| compound | symmetry | system | lab value | method | remark | result |
|---|---|---|---|---|---|---|
| Cs3MoO3F3 | R3 | - | - | r2SCAN+D3(BJ) | - | calculated widest gap near the Fermi level 4.562 eV; calculated gap between filled and empty levels 4.562 eV |
| Zn2STe | R3m | antimony replacing sulfur (site 1 of 2), 1/8 substitution | undoped ZnS0.5Te0.5 (alloy): band gap = 2.36 eV | LDA | - | calculated widest gap near the Fermi level 0.307 eV; calculated gap between filled and empty levels 0.000 eV |
| Nb2Co2GaBi | I-42d | neutral cobalt vacancy, 24-atom supercell | - | HSE06 | - | calculated widest gap near the Fermi level 0.605 eV; calculated gap between filled and empty levels 0.000 eV |
| In5Ga3Se5S3 | P3m1 | phosphorus replacing sulfur (site 1 of 3), 1/9 substitution | - | HSE06+D3(BJ) | - | calculated widest gap near the Fermi level 0.751 eV; calculated gap between filled and empty levels 0.166 eV; largest spin moment on one atom 0.302 μB |
| MgCd4Hg3S8 | P3m1 | Zn substituting for Hg (site 3 of 3), 1 in 9 | - | HISS | - | calculated widest gap near the Fermi level 1.908 eV; calculated gap between filled and empty levels 1.908 eV |
| SnSi4 | Imm2 | - | - | PBEsol0 | doubtful | calculated widest gap near the Fermi level 1.065 eV; calculated gap between filled and empty levels 1.065 eV |
| InGaSe2 | P-6m2 | - | - | HSE06+D3(BJ) | - | calculated widest gap near the Fermi level 1.232 eV; calculated gap between filled and empty levels 1.232 eV |
| CuGaCl2I2 | P1 | - | - | r²SCAN | - | calculated widest gap near the Fermi level 2.371 eV; calculated gap between filled and empty levels 2.371 eV |
| BaZnOS | Pca21 | neutral S interstitial, 32-atom cell | undoped BaZnOS (Cmcm): band gap = 3.9 eV (powder, diffuse reflectance) | DD-r2SCANH | - | calculated widest gap near the Fermi level 4.087 eV; calculated gap between filled and empty levels 4.087 eV |
| hexagonal boron nitride | - | cobalt replacing boron, 1/24 substitution | undoped BN (hexagonal, P63/mmc): band gap = 5.8 eV (298 K) | HSE06 | - | calculated widest gap near the Fermi level 1.803 eV; calculated gap between filled and empty levels 1.201 eV; net spin moment of the cell 2 μB; largest spin moment on one atom 1.878 μB |
| LaY3O6 | R3 | neutral oxygen vacancy (site 2 of 2), 30-atom supercell | - | revPBE0 | - | calculated widest gap near the Fermi level 3.342 eV; calculated gap between filled and empty levels 2.633 eV |
| AsS2 | P2_1 | gallium replacing sulfur (site 3 of 8), 1/16 substitution | - | DD-PBE0 | - | calculated widest gap near the Fermi level 0.776 eV; calculated gap between filled and empty levels 0.750 eV; net spin moment of the cell 1 μB; largest spin moment on one atom 0.097 μB |
| In4Al3AsSb6 | Cm | - | - | PBE0-1/3 | - | calculated widest gap near the Fermi level 2.181 eV; calculated gap between filled and empty levels 2.181 eV |
| NaLiCO3 | P-62m | - | - | HSEsol | - | calculated widest gap near the Fermi level 6.096 eV; calculated gap between filled and empty levels 6.096 eV |
| GaAl2As3 | P3m1 | germanium replacing arsenic (next to 1 Al and 3 Ga), 1/12 substitution | - | GGA-PBEsol | - | calculated widest gap near the Fermi level 0.859 eV; calculated gap between filled and empty levels 0.000 eV |
| magnesium cyanamide (MgCN2) | R-3m | yttrium replacing magnesium, 1/16 substitution | - | HSEsol | doubtful: the k-mesh, or the interpolation on it, may be too coarse | calculated widest gap near the Fermi level 4.262 eV; net spin moment of the cell 1 μB; largest spin moment on one atom 0.287 μB |
| SrWO4 | C2/c | Ag substituting for Sr, 1 in 4 | - | TPSSh | - | calculated widest gap near the Fermi level 3.697 eV; calculated gap between filled and empty levels 1.026 eV; net spin moment of the cell 1 μB; largest spin moment on one atom 0.456 μB |
| Ag2Ga2SSe3 | C2 | - | - | DD-RSH-CAM | - | calculated widest gap near the Fermi level 2.083 eV; calculated gap between filled and empty levels 2.083 eV |
| calcium metavanadate (CaV2O6) | C2/m | tantalum replacing calcium, 25% Ta substitution | - | HSE06 | doubtful: the run may have ended in a false, metastable or unconverged electronic or spin state | calculated widest gap near the Fermi level 2.103 eV; calculated gap between filled and empty levels 0.000 eV; largest spin moment on one atom 0.793 μB |
| H6AlO4Br | C2/c | tellurium replacing bromine, 1/4 substitution | - | HSE06 | - | calculated widest gap near the Fermi level 2.904 eV; calculated gap between filled and empty levels 1.554 eV; net spin moment of the cell 1 μB; largest spin moment on one atom 0.397 μB |
| AlBN2 | P3m1 | germanium replacing boron, 1/9 substitution | - | HSE06@PBE | - | calculated widest gap near the Fermi level 2.379 eV; calculated gap between filled and empty levels 1.109 eV; net spin moment of the cell 0.990 μB; largest spin moment on one atom 0.132 μB |
| CsCrTe2 | R3m | neutral Cr vacancy, 28-atom cell | - | revTPSS | doubtful: the moment doesn't fit the electron count, so bands are partly filled on this k-mesh | calculated widest gap near the Fermi level 0.462 eV; calculated gap between filled and empty levels 0.000 eV |
| SrSnF6 | P312 | - | - | TPSS | - | calculated widest gap near the Fermi level 6.116 eV; calculated gap between filled and empty levels 6.116 eV |
| YSc7N8 | Pmmm | Al substituting for Sc (site 3 of 4), 1 in 14 | - | r2SCAN+D3(BJ) | - | calculated widest gap near the Fermi level 0.421 eV; calculated gap between filled and empty levels 0.421 eV |